Calculated properties

GaAlAsBi in I2$_1$2$_1$2$_1$ by LDA → softest optical mode frequency at q = 0 (negative if unstable) 50.77 1/cm
MoRu in P4/mmm by PET-OMat-S (machine-learned potential) → softest optical mode frequency at q = 0 (negative if unstable) 132.1 1/cm
TiS2 in P-3m1, +2% biaxial strain in the (0001) plane by PBE+D3(BJ) → softest optical mode frequency at q = 0 (negative if unstable) 145.2 1/cm
HfNbNi$_2$ in P4/mmm, at 6 GPa by PET-OMat-S (machine-learned potential) → softest optical mode frequency at q = 0 (negative if unstable) 99.71 1/cm
CaHg5 in P6/mmm by RPBE → softest optical mode frequency at q = 0 (negative if unstable) -32.13 1/cm
RhNiAl$_2$ in P4/mmm, +1.2% uniaxial deformation along [001] by MACE-MPA-0 (machine-learned potential) → softest optical mode frequency at q = 0 (negative if unstable) 127.0 1/cm
Al$_3$Te$_4$ in Fd$\bar{3}$m by PBEsol → softest optical mode frequency at q = 0 (negative if unstable) 51.11 1/cm
ceria (CeO$_2$), under biaxial strain of +0.5% in the (111) plane by PBEsol → softest optical mode frequency at q = 0 (negative if unstable) 274.3 1/cm, one-third of the trace of the high-frequency dielectric tensor 7.833, static refractive index n(0) averaged over directions 2.799, optical birefringence (extraordinary minus ordinary) 0.023 [expt.: unstrained CeO2 (Fm-3m): electronic permittivity = 5.31 (single crystal, transmissivity and reflectivity), refractive index = 2.33 (mean index)]
HgCd7S6Se2 in Cm by SevenNet-l3i5+D3(BJ) (machine-learned potential) → softest optical mode frequency at q = 0 (negative if unstable) 20.20 1/cm
AlB3N2P2 in Cm by GFN1-xTB (tight binding) → softest optical mode frequency at q = 0 (negative if unstable) 193.3 1/cm
Mg$_2$SiO$_4$ in Fd$\bar{3}$m, -1.6% uniaxial deformation along [110] by PBEsol → softest optical mode frequency at q = 0 (negative if unstable) 199.3 1/cm, one-third of the trace of the high-frequency dielectric tensor 3.054, static refractive index n(0) averaged over directions 1.748 [expt.: unstrained Mg2SiO4 (forsterite): refractive index = 1.67 (at 589 nm, single value for birefringent crystal)]
Mg2Zn2SeTe3 in Pmm2 by PET-MAD-S 1.6 (machine-learned potential) → softest optical mode frequency at q = 0 (negative if unstable) 49.81 1/cm
Cd$_2$PI in R3m by PBE+D3(BJ) → softest optical mode frequency at q = 0 (negative if unstable) 37.66 1/cm
CdHgBr$_4$ in P$\bar{4}$m2 by LDA → softest optical mode frequency at q = 0 (negative if unstable) 15.98 1/cm
RuMoCN in P63mc by SevenNet-l3i5 (machine-learned potential) → softest optical mode frequency at q = 0 (negative if unstable) -103.2 1/cm
SiGe in R-3m by PBE → softest optical mode frequency at q = 0 (negative if unstable) 76.00 1/cm